Computed values

With rigid-ion Morse (force field), we obtain for SiGe₃O₈ [Cmmm] a volume of 9 Å³ per atom. With DFT-PBE, we obtain for W₆Ti [Fmmm] a formation energy of 0.0 eV per atom. Calculations on AlCuTe₂ [I4̄2d] with DFT-PBE yield a volume of 28 Å³ per atom. With DFT-r2SCAN, we obtain for AlIn₆P₂As₅ [Cm] a lattice constant a of 18.43 Å, a lattice constant b of 4.232 Å, a lattice constant c of 10.37 Å, a density of 5.102 g/cm³, a mean distance to the nearest neighbour of 2.547 Å and a β of the conventional cell of 112.0 °. Calculations on AlCuO₂ [R3m] with DFT-PBE yield a density of 4.425 g/cm³, a mean distance to the nearest neighbour of 1.837 Å, a lattice constant a of 3.128 Å, a lattice constant c of 16.28 Å and a mean distance from the Al site to its 4 nearest neighbours of 1.838 Å. Measurements on AlCuO2 (rhombohedral, R-3m) find a density of 5.104 g/cm³ (X-ray). Calculations on HfTi3AlN3 [P-6m2] with rVV10 yield a volume of 12 Å³ per atom. With rigid-ion Morse (force field), we obtain for tetragonal BaTiO3 [P4mm] (at 8 GPa) (remark: doubtful; without LO-TO splitting) a highest zone-center phonon of 683 cm⁻¹. As measured, BaTiO3 (tetragonal perovskite, P4mm) at ambient pressure has a highest zone-centre phonon of 520 cm⁻¹ (powder, 300 K, Raman spectroscopy). With DFT-r2SCAN, we obtain for a sheet of MoSe2 (+0.75% biaxial strain in its plane) an ionization energy of 5.6 eV. Calculations on GeS2O6 [P21/c] (on the lattice of GeSe2O6) with DFT-PBEsol yield a computed band gap of 2.5 eV. Calculations on ReVS₄ [P3̄m1] with PBE+D3(BJ) yield a lattice constant a of 3.133 Å, a lattice constant c of 23.12 Å, a density of 6.172 g/cm³, a mean distance to the nearest neighbour of 2.363 Å, a shortest distance from Re to its first shell of neighbours of 2.385 Å and a longest distance from Re to its first shell of neighbours of 2.411 Å. Calculations on Sn₂GeSi [Pm] with DFT-PBEsol yield a volume of 28 Å³ per atom. With DFT-PBE, we obtain for a nanosheet of CdGaAlS₄ (remark: doubtful) a work function of 6.5 eV.